First-principles data

Task: estimate the MS-B86bl result for a neutral Ag-on-Te antisite in Pd4Ag3Te in I4/mmm (32-atom cell).
Answer: DOS near EF (about ±0.4 eV) 0.385 states/eV per atom

Q: What does HSE06 give for Sr₂GeO₄ in I4/mmm, #139?
A: The average electron effective mass is 0.39 m₀.

Q: What does PBEsol give for Nb4AlC3 in P63/mmc?
A: The DOS near EF (about ±0.4 eV) is 0.310 states/eV per atom.

Q: What does PBEsol give for the (001) facet of LaRhSi₂ in Cmcm, #63 (4.2 Å thick film)?
A: The DOS near EF (about ±0.2 eV) is 0.889 states/eV per atom.

Q: What does r2SCAN give for ordered Sc₀.₄In₀.₂Al₀.₄N in Imm2, #44?
A: The hole effective mass (harmonic mean over directions) is 0.521 m₀.

Q: What does PBEsol give for LaScGa2 in Fm-3m?
A: The wavenumber of the lowest-lying optical phonon at the Brillouin zone centre (negative if imaginary) is 146.3 cm⁻¹.

Task: estimate the HSE06 result for the (100) surface of AgSn2Bi in P21/m (7.9 Å film).
Answer: DOS near EF (about ±0.2 eV) 0.294 states/eV per atom

Q: What does PBEsol give for Sc₂FeCo₃ in P6₃/mmc, #194?
A: The DOS near EF (about ±0.4 eV) is 1.123 states/eV per atom, the spin polarisation near the Fermi level is -29.27 %, the shear modulus (VRH average) is 56.26 GPa, the VRH-averaged elastic modulus E is 149.4 GPa, the elastic stiffness coefficient c11 is 223.9 GPa and the elastic stiffness coefficient c12 is 113.5 GPa.

Q: What does PBEsol give for the (010) surface of Zr2S3 in C2/m (5.4 Å film)?
A: The work function is 4.4 eV.

Task: estimate the MS2 result for InGaTe3 in P21/c.
Answer: calculated Eg 0.9 eV

Task: estimate the BEEF-vdW result for the (112̄0) facet of ScCuOS in R3̄m, #166 (9.0 Å thick film) (remark: doubtful: it includes the strain energy of another functional's geometry).
Answer: surface energy 0.7 J/m^2

Task: estimate the r2SCAN+D3(BJ)-ATM+SOC result for the (110) facet of SrBiBS₄ in C2/m, #12 (11.2 Å thick film) (remark: doubtful: it includes the strain energy of another functional's geometry).
Answer: surface energy 0.4 J/m^2

Task: estimate the r2SCAN result for neutral antisite Cu on the Al sublattice in Nb₂Cu₃Al in P6₃/mmc, #194 (36-site supercell).
Answer: DOS near EF (about ±0.4 eV) 0.789 states/eV per atom, spin polarisation near the Fermi level -36.86 %, net spin magnetization integrated over the cell 10.84 μ_B and maximum local spin moment 0.752 μ_B

Task: estimate the PET-OMAD-S (machine-learned potential) result for Hf6HgBiPb in P-6.
Answer: shear modulus (VRH average) 36.53 GPa, VRH-averaged elastic modulus E 98.84 GPa, largest normal-mode wavenumber at the simulation cell's Brillouin-zone center 168.1 cm⁻¹, enthalpy of mixing ΔH_mix from the P6̄2m end members Hf₆HgBi₂ and Hf₆HgPb₂ -3.065 meV/atom, Voigt-Reuss-Hill Poisson ratio ν_VRH 0.353 and longitudinal sound speed in the polycrystalline material 3.364 km s⁻¹

Task: estimate the MGGAC result for a two-dimensional (2D) nanosheet of WSTe in R3m, #160 (2-layer).
Answer: calculated Eg 0.8 eV

Q: What does HSE06 give for the (001) facet of BaPdGa in P2₁3, #198 (10.2 Å thick film)?
A: The calculated Eg is 0.0 eV.

Task: estimate the rMS-RPBEl result for the (0001) facet of Sc₂Pd₂Sn in R3̄m, #166 (4.9 Å thick film).
Answer: work function 2.8 eV

Task: estimate the rev-vdW-DF2 result for InSb₂Te₂Se₂ in P2/m, #10.
Answer: V/N 29 A^3/atom

Q: What does BEEF-vdW give for P replacing C (site 7 of 8) in W₃Si₅C₈ in Pm, #6 (1/16 substitution)?
A: The DOS near EF (about ±0.4 eV) is 0.347 states/eV per atom.

Task: estimate the HSE06 result for the (010) facet of BaAgBiSe₃ in P2₁/m, #11 (4.3 Å thick film).
Answer: mean nearest-neighbour (NN) spacing 2.724 Å, distance between the top and bottom atomic planes of the slab 2.687 Å and minimum distance between any two atoms 2.635 Å

Q: What does PBEsol give for the (110) facet of Ta₈Sn in I4/mmm, #139 (13.9 Å thick film)?
A: The DOS near EF (about ±0.2 eV) is 1.077 states/eV per atom.

As measured, bulk HfS0.5Se1.5 (alloy, P-3m1) has a band gap of 1.35 eV (300 K, optical absorption edge).
Q: What does rVV10 give for a two-dimensional (2D) nanosheet of ordered HfS₀.₅Se₁.₅ in P2₁/m, #11 (2-layer)?
A: The calculated Eg is 0.7 eV.

Q: What does LDA give for AgPdAuSn4 in P2/m (remark: doubtful: it includes the strain energy of another functional's geometry)?
A: The enthalpy of mixing ΔH_mix from the R3̄m end members Pd₂AuSn₄ and Ag₂AuSn₄ is 2.327 meV/atom.

Q: What does r2SCAN give for Li₂SnS₃ in Cc, #9?
A: The hole effective mass (harmonic mean over directions) is 0.824 m₀.